Simulation summary

## tetragonal zircon BiVO4 in I41/amd
WC results
atomic volume: 14 Å³/atom
lab value: volume 14.63 Å³/atom (diffraction)

## Ge3Si7 in R3m, +0.75% biaxial strain in the (0001) plane
GFN1-xTB (tight binding) results
atomic volume: 23 Å³/atom

## Al2 Nb2 Zr1 in #127
vdW-DF2 results
electronic density of states near the Fermi level (within about 0.2 eV): 0.710 states/eV per atom

## Ag1 S1 Sb1 Se2 in #36
PBEsol results
largest normal-mode wavenumber at the simulation cell's Brillouin-zone center: 325.9 cm^-1

## Ca1 O6 S2 in #146
SevenNet-0+D3(BJ) (machine-learned potential) results
compression modulus: 15 GPa

## Nb1 Pt3 Ru6 Ta2 in #12, under an applied pressure of 2 GPa
r²SCAN results
calculated band gap: 0.0 eV

## Cu3 Ni3 Sn2 in #69, (100) plane strained biaxially by +3%
HSE06 results
atomic volume: 13 Å³/atom

## Mo1 Nb1 V2 in #123, with the lattice vectors of V2NbFe
PBEsol results
wavenumber of the lowest-lying optical phonon at the Brillouin zone centre (negative if imaginary): 138.5 cm^-1

## Ge3 Pb1 Si2 in #156
PET-OMAD-S (machine-learned potential) results
compression modulus: 59 GPa

## Au1 Cu4 in #87
LDA results
electronic density of states near the Fermi level (within about 0.2 eV): 0.281 states/eV per atom

## Ge2 Hf2 Nb1 Ta1 in #115
PBEsol results
atomic volume: 18 Å³/atom

## Cd1 Hg4 La1 in #123
r²SCAN results
remark: doubtful
⟨d⟩ from the Hg site to its 13 NNs: 3.381 Å

## LuGa2N3 in Imm2
AM05 results
effective mass of electrons: 0.23 m_e

## As4 Cd1 Sn2 Zn1 in #82, under an applied pressure of 4.5 GPa
PBE0-1/3 results
calculated min. direct gap: 1.941 eV

## H6 Ir1 Pb1 Rb1 in #156
r²SCAN results
formation energy from the elements: -0.2 eV/atom

## ZrFeIrIn in F-43m
r²SCAN results
crystal density: 11.63 g/cm^3
mean nearest-neighbor separation: 2.761 Å
a: 6.377 Å
⟨d⟩ from the Zr site to its 8 NNs: 2.761 Å